Computed values

crystal & space group & functional & bulk modulus [GPa] & experimental value \\
\hline
hexagonal Ni$_2$SiZr & P6$_3$/mmc & DFT (PBEsol) & 190 & - \\
orthorhombic PtSr$_2$Zn & Amm2 & DFT (PBEsol) & 38 & - \\
BaSrAu4 & P6/mmm & DFT (PBEsol) & 58 & - \\
monoclinic ordered AgInS$_{0.5}$Te$_{1.5}$ & C2 & DFT (PBEsol) & 47 & - \\
Sc2CoRh3Sn2 & Fmmm & DFT (r2SCAN) & 163 & - \\
ferroelectric lithium tantalate & R3c & SevenNet-l3i5+D3(BJ) (machine-learned potential) & 128 & bulk modulus = 126.36 GPa (trigonal, 298 K, adiabatic, Hill average of single-crystal elastic constants) \\
Rb5H3Cl2 & C2/m & DFT (PBEsol) & 14 & - \\
orthorhombic MgS$_4$ScTi & Imma & SevenNet-0 (machine-learned potential) & 68 & - \\
Ba2EuCu6Al3 & C2/m & DFT (r2SCAN) & 56 & - \\
Pt10CdSbSi2 & I4/mmm & PET-OMat-S (machine-learned potential) & 188 & - \\
monoclinic ordered Hf$_{0.4}$Zr$_{0.2}$Ti$_{0.4}$S$_2$ & C2/m & SevenNet-0+D3(BJ) (machine-learned potential) & 46 & - \\
monoclinic ordered NbAs$_{0.5}$P$_{0.5}$ & C2 & PET-MAD-S 1.6+D3(BJ) (machine-learned potential) & 168 & - \\
cubic F$_6$ReSr & Fm$\bar{3}$m & DFT (PBEsol) & 53 & - \\
tetragonal CrTa$_3$ & P4/mmm & MACE-MPA-0 (machine-learned potential) & 230 & - \\
Ta4Nb2C5 & C2/m & DFT (PBEsol) & 279 & - \\
tetragonal HfMnRu$_2$Sc$_2$ & I4/mmm & MACE-MPA-0 (machine-learned potential) & 97 & - \\
monoclinic ordered Sn$_{0.5}$GeSi$_{3.5}$C & Cm & PET-OMat-S (machine-learned potential) & 91 & - \\
rhombohedral Mn$_2$SSe$_2$ & R$\bar{3}$m & r²SCAN+rVV10 & 43 & - \\
monoclinic magnesium metagermanate & Cm & MACE-MPA-0 (machine-learned potential) & 108 & MgGeO3 (ilmenite, R-3): bulk modulus = 195 GPa \\
hexagonal Mo$_4$Ni$_3$ & P6/mmm & BEEF-vdW & 235 & - \\
tetragonal BCCoLa & P4/nmm & PET-OMat-S (machine-learned potential) & 124 & - \\
orthorhombic Ge$_3$Ta$_3$TiV$_2$ & Amm2 & MACE-MPA-0 (machine-learned potential) & 191 & - \\
monoclinic Cd$_2$S$_2$Se$_3$TeZn$_4$ & C2 & PET-OMat-S (machine-learned potential) & 58 & - \\
IrCo2Pt & P4/nmm & MACE-MPA-0 (machine-learned potential) & 257 & - \\